Computed values

[PET-OMat-S+D3(BJ) (machine-learned potential)] ZrSSe (P3m1): volume = 23 Å³/atom
[GFN1-xTB (tight binding)] C₃Ge₂Si₃ (P3m1): density of states within about 0.2 eV of the Fermi level = 0.232 states/eV per atom
[HSE06] Cd₅MgTe₇Zn (Cm), P = 2 GPa: longest distance from Cd to its first shell of neighbours = 2.802 Å, change in volume = -4.417 %
[r²SCAN] IrPt₃ (P4/mmm): density = 21.47 g/cm³, mean distance to the nearest neighbour = 2.734 Å, lattice constant a = 2.774 Å, lattice constant c = 7.811 Å, mean distance from the Ir site to its 12 nearest neighbours = 2.738 Å
[rVV10] NbS₅V (P2₁/m) (remark: doubtful: the gap is so narrow that the bands may be crossed or inverted): calculated band gap = 0.1 eV
[PET-OMAD-S (machine-learned potential)] Sr3Sb2O8 (R-3m): lowest optical phonon at the zone centre (negative if imaginary) = -141.6 cm⁻¹
[SOGGA] ordered PbZnS₁.₅Te₀.₅ (R3m), lattice fixed to that of Cd₂Zn₂S₃Te: calculated band gap = 0.2 eV
[GGA-PBEsol] CaIn₅Pt (P4/mmm): phonon-limited resistivity at 300 K = 14 μΩ cm
[r²SCAN] AlBTi₂Zr (P4/mmm): lowest optical phonon at the zone centre (negative if imaginary) = 166.7 cm⁻¹
[r²SCAN+rVV10] Cu₂Ir (C2/m): calculated band gap = 0.0 eV
[SG4] Nb, -1% equibiaxial strain in (001): volume = 17 Å³/atom; vs experimental value: unstrained Nb (Im-3m): volume 17.98 Å³/atom (diffraction)
[OFR2] Sr2Cd4AlInSi2 (C2), at 1.5 GPa: density of states within about 0.2 eV of the Fermi level = 0.221 states/eV per atom